Crystal & Space group & System & Theory & Remark & Result & observed \\
\hline
AgAuPd$_{6}$Sn$_{4}$ & #164 & P = 3 GPa & DFT (PBE) & doubtful & density of states within about 0.4 eV of the Fermi level 0.365 states/eV per atom & - \\
CoFe$_{2}$Pt & #38 & [001] axis strained uniaxially by +3% & DFT (PBE) & - & density of states within about 0.4 eV of the Fermi level 0.982 states/eV per atom; spin polarisation near the Fermi level -56.65 %; largest spin moment on one atom 2.880 μB; energy relative to the unstrained cell 1.794 meV/atom; uniaxial stress, positive in tension 1.371 GPa & - \\
CuO (cupric oxide) & - & nanosheet, keeping the SnO lattice & PBE+SOC & - & density of states within about 0.4 eV of the Fermi level 0.439 states/eV per atom & - \\
TlTi5S8 & C2/m & +2.4% biaxial strain in the (001) plane, other dimensions held & GFN1-xTB (tight binding) & - & density of states within about 0.4 eV of the Fermi level 2.335 states/eV per atom; energy relative to the unstrained cell 8.569 meV/atom; mean in-plane stress, positive in tension 2.649 GPa & - \\
CoNi$_{3}$Si$_{2}$ & #11 & +3.6% (001) biaxial strain & DFT (PBE) & - & density of states within about 0.4 eV of the Fermi level 0.552 states/eV per atom & - \\
NiO (nickel(II) oxide) & - & nanosheet & DFT (PBEsol) & - & density of states within about 0.4 eV of the Fermi level 0.894 states/eV per atom; spin polarisation near the Fermi level -39.26 %; largest spin moment on one atom 0.818 μB & - \\
Cu$_{3}$InO$_{7}$Sr$_{2}$ & #47 & - & DFT (PBEsol) & - & density of states within about 0.4 eV of the Fermi level 0.285 states/eV per atom & - \\
CN$_{5}$Ti$_{6}$ & #12 & +2.25% (100) biaxial strain & LAK & - & density of states within about 0.4 eV of the Fermi level 0.359 states/eV per atom & - \\
La$_{2}$O$_{9}$Sn$_{3}$Sr & #164 & - & DFT (PBE) & - & density of states within about 0.4 eV of the Fermi level 0.401 states/eV per atom & - \\
CoFeNi$_{2}$ & #25 & - & WC & - & density of states within about 0.4 eV of the Fermi level 0.800 states/eV per atom; spin polarisation near the Fermi level -48.82 %; largest spin moment on one atom 2.830 μB & - \\
Cd$_{3}$MnO$_{4}$ & #123 & - & DFT (r2SCAN) & - & density of states within about 0.4 eV of the Fermi level 0.035 states/eV per atom; largest spin moment on one atom 4.563 μB & - \\
Hf$_{5}$N$_{5}$O$_{2}$ & #12 & [010] axis strained uniaxially by -1% & vdW-DF2 & - & density of states within about 0.4 eV of the Fermi level 0.117 states/eV per atom; energy relative to the unstrained cell 1.722 meV/atom; uniaxial stress, positive in tension -4.512 GPa & - \\
Ta2NbWO8 & C2/m & - & DFT (PBE) & - & density of states within about 0.4 eV of the Fermi level 0.454 states/eV per atom & - \\
Co$_{2}$Pd$_{3}$Si$_{10}$ & #139 & -1.6% (001) biaxial strain & DFT (r2SCAN) & - & density of states within about 0.4 eV of the Fermi level 0.262 states/eV per atom; energy relative to the unstrained cell 2.699 meV/atom; mean in-plane stress, positive in tension -1.639 GPa & - \\
HfMn$_{6}$Sn$_{6}$ & #191 & ferromagnetic (10$\bar{1}$1) planes stacked antiferromagnetically & MS2 & - & density of states within about 0.4 eV of the Fermi level 0.746 states/eV per atom; largest spin moment on one atom 3.339 μB & HfMn6Sn6 (P6/mmm): ordered moment 2.18 μB (powder, for Mn, 2 K, neutron diffraction) \\
Co$_{4}$NbTa & #187 & FM state & DFT (PBEsol) & - & density of states within about 0.4 eV of the Fermi level 1.440 states/eV per atom; spin polarisation near the Fermi level -3.54 %; largest spin moment on one atom 0.235 μB & - \\